Computed values

Mn7NaO7F (space group P3m1), -0.8% [0001] uniaxial strain by GGA-PBE (remark: not the ground state) → lattice parameter a 3.464 Å, cell parameter along the c axis 21.67 Å, density ρ 3.972 g cm⁻³, average distance from each atom to its closest neighbor 2.078 Å, minimum first-shell coordination distance d_min of Mn 2.054 Å, longest Mn bond length in the first coordination shell 2.133 Å
GaSiGe2 (space group P-1) by MACE-MPA-0 (machine-learned potential) → volume per atom 18 Å³/atom
fluorite TiO2 by revPBE → calculated band gap E_g 1.2 eV [measured: TiO2 (phase not stated): band gap = 3.0 eV (bulk)]
NbTeF2 (space group P4/mmm), +2.4% isotropic strain within the (001) plane by r²SCAN → N(E) within ~0.2 eV of E_F 0.653 states/eV per atom, average Fermi velocity 4.139 10⁵ m/s, strain energy per atom 16.39 meV atom⁻¹, average of the two in-plane principal stresses (tension taken as positive) 4.877 GPa
Sn2NiCu5 (space group Pmm2), -0.8% [010] uniaxial strain by GGA-PBE → lattice parameter a 4.342 Å, b lattice parameter 5.368 Å, cell parameter along the c axis 4.883 Å, density ρ 8.956 g cm⁻³, average distance from each atom to its closest neighbor 2.624 Å, minimum first-shell coordination distance d_min of Sn 2.676 Å
WB4 (space group Immm) by MACE-MPA-0 (machine-learned potential) → θ_D from the mean sound velocity 753.9 K
FeSi-type MnSi by MACE-MPA-0 (machine-learned potential) (remark: without LO-TO splitting) → highest optical phonon frequency at Γ 400 1/cm [measured: highest zone-centre phonon = 452 cm⁻¹ (single crystal, 17 K, Raman scattering)]
HgCdSSe (space group P3m1) by Stillinger-Weber (force field) → Hill-averaged shear modulus G_H 27.85 GPa, aggregate Young's modulus Y (VRH) 72.24 GPa, elastic tensor component C11 99.75 GPa, elastic tensor component C12 42.66 GPa, elastic tensor component C13 36.98 GPa, elastic tensor component C33 101.1 GPa
Sn3S2Te3Se, sheet by PW91 → calculated band gap E_g 0.2 eV
SnGeP2 (space group I-42d) by GGA-PBEsol → lattice parameter a 6.603 Å, cell parameter along the c axis 7.904 Å, density ρ 4.882 g cm⁻³, average distance from each atom to its closest neighbor 2.450 Å
GeSi2O6 (space group C222), at a pressure of 2 GPa by GGA-PBE (remark: doubtful) → minimum first-shell coordination distance d_min of Ge 1.738 Å, longest Ge bond length in the first coordination shell 1.738 Å
SnCu2Ag (space group P-6m2), -1.6% isotropic strain within the (0001) plane by r²SCAN → volume per atom 17 Å³/atom
GaTaCGe (space group R3m), on the lattice of GaVCGe by GGA-PBE → average distance from each atom to its closest neighbor 2.096 Å, mean distance between the tantalum site and the 3 closest atoms 2.042 Å
ZnMgO2 (space group I-42d) by rigid-ion Morse (force field) → Hill-averaged shear modulus G_H 33.79 GPa, aggregate Young's modulus Y (VRH) 93.59 GPa, elastic tensor component C11 152.9 GPa, elastic tensor component C12 126.8 GPa, elastic tensor component C13 127.1 GPa, elastic tensor component C33 152.3 GPa
CrW2CN2 (space group Amm2) by GGA-PBE (remark: doubtful: it includes the strain energy of another functional's geometry) → ΔH_f -0.3 eV per atom
NiCo2Si6 (space group I4/mmm), +2% isotropic strain within the (001) plane by GGA-PBEsol → volume per atom 13 Å³/atom
AlIn7N7As (space group Pm) by r²SCAN → volume per atom 16 Å³/atom
Ba2ZrTiO6 (space group Amm2) by GGA-PBEsol → ΔH_f -3.3 eV per atom
WN (space group P6_3mc) by PET-MAD-S 1.6 (machine-learned potential) → Hill-averaged shear modulus G_H 81.75 GPa, aggregate Young's modulus Y (VRH) 222.1 GPa, elastic tensor component C11 342.2 GPa, elastic tensor component C12 130.2 GPa, elastic tensor component C13 261.0 GPa, elastic tensor component C33 609.8 GPa [measured: WN (phase not stated): Young's modulus = 390 GPa (single crystal)]
AlGa2N3 (space group P3m1), P3m1 ordered phase, 33% dissimilar pairs by GGA-PBEsol → density ρ 5.202 g cm⁻³, average distance from each atom to its closest neighbor 1.920 Å, lattice parameter a 3.160 Å, cell parameter along the c axis 15.39 Å
KMgYH6 (space group P3m1) by GGA-PBEsol → conduction-band effective mass 0.54 mₑ
ZrHfN2 (space group P4/mmm) by LDA → N(E) within ~0.2 eV of E_F 0.299 states/eV per atom, average Fermi velocity 10.37 10⁵ m/s
hexagonal close-packed Mg, +2% biaxial (0001) strain at constant perpendicular cell length by EAM (force field) (remark: without LO-TO splitting) → highest optical phonon frequency at Γ 308 1/cm [measured: unstrained Mg (hcp, P63/mmc): highest zone-centre phonon = 7.23 THz (290 K, Γ3+ mode, from force-constant fit to measured phonon data)]
2H-ScCuO2 (space group P63/mmc), +2.4% biaxial strain in the (10-10) plane, other dimensions held by rigid-ion Morse (force field) → strain energy per atom 18.68 meV atom⁻¹, average of the two in-plane principal stresses (tension taken as positive) 9.057 GPa
NbLi4O4 (space group I4/m), +3% [100] uniaxial strain by PET-MAD-S 1.6 (machine-learned potential) → strain energy per atom 2.298 meV atom⁻¹, σ (uniaxial, tension positive) 2.477 GPa
LaLuAl2O6 (space group P-3m1), +2.25% biaxial strain in the (11-20) plane, other dimensions held by HSE06@PBE → calculated band gap E_g 4.9 eV
Pb5S3Te2 (space group R-3m), -1.6% biaxial strain in the (0001) plane by GGA-PBE → volume per atom 30 Å³/atom
PbSiGe2 (space group P1), P1 ordered phase, 58% dissimilar pairs by PET-OMat-S (machine-learned potential) → ΔH_f 0.2 eV per atom
IrCo2 (space group Immm), +4.5% biaxial strain in the (010) plane, other dimensions held by GGA-PBE → N(E) within ~0.4 eV of E_F 1.596 states/eV per atom, highest spin magnetic moment among all atomic sites 1.555 μB, strain energy per atom 71.48 meV atom⁻¹, average of the two in-plane principal stresses (tension taken as positive) 18.85 GPa
PbSbAsO6 (space group P312), +1.2% isotropic strain within the (0001) plane by LDA → volume per atom 13 Å³/atom
Al6CuAg (space group P4/mmm), -0.8% isotropic strain within the (001) plane by LDA → N(E) within ~0.2 eV of E_F 0.340 states/eV per atom, strain energy per atom 0.963 meV atom⁻¹, average of the two in-plane principal stresses (tension taken as positive) -1.359 GPa
PbBr2 (space group P4_2/mnm), -1% isotropic strain within the (001) plane by GGA-PBEsol → volume per atom 37 Å³/atom [measured: unstrained PbBr2 (Pnma): volume = 30.34 Å³/atom (diffraction)]